Simulation summary

SiC (P3m1, trigonal); r²SCAN+rVV10; atomic volume 11.0 A^3/atom; vs experiment: SiC (24-layer polytype, R3m): volume 10.37 Å³/atom (diffraction)
8H-ZnS, at 2 GPa; SevenNet-0+D3(BJ) (machine-learned potential); atomic volume 19.0 A^3/atom; vs experiment: ZnS (8-layer polytype, P63mc) at ambient pressure: volume 19.71 Å³/atom (diffraction)
Sc<sub>2</sub>GaN<sub>3</sub> (scandium gallium nitride) (C2/m, monoclinic); PET-OMAD-S (machine-learned potential); atomic volume 10.6 A^3/atom
antiperovskite La<sub>3</sub>PbC; SCAN; atomic volume 28.6 A^3/atom
AgNO3 (R-3c); MACE-MPA-0 (machine-learned potential); atomic volume 14.4 A^3/atom; vs experiment: AgNO3 (Pbca): volume 12.97 Å³/atom (diffraction)
GeSi<sub>2</sub>N<sub>4</sub> (Imma, orthorhombic), -0.8% biaxial strain in the (001) plane; GFN1-xTB (tight binding); atomic volume 9.3 A^3/atom
HfZrSiO<sub>6</sub> (P3m1, trigonal); PBE; atomic volume 10.1 A^3/atom
γ-TiAl (P4/mmm, tetragonal); LDA; atomic volume 15.2 A^3/atom
Mg-La-Ni compound Mg<sub>2</sub>LaNi<sub>9</sub> (R-3m, rhombohedral), +1% biaxial strain in the (0001) plane; PET-OMat-S (machine-learned potential); atomic volume 13.8 A^3/atom
α-quartz SiO2 (P3221), +2% uniaxial strain along [11-20]; PET-MAD-S 1.6 (machine-learned potential); atomic volume 12.8 A^3/atom; vs experiment: unstrained SiO2 (P3221): volume 12.56 Å³/atom (298 K, diffraction)
HfZr2CrN4 (C2/m); PBEsol; atomic volume 10.9 A^3/atom
MgCsBr3 (P63/mmc, hexagonal); PBE+D3(BJ); atomic volume 32.4 A^3/atom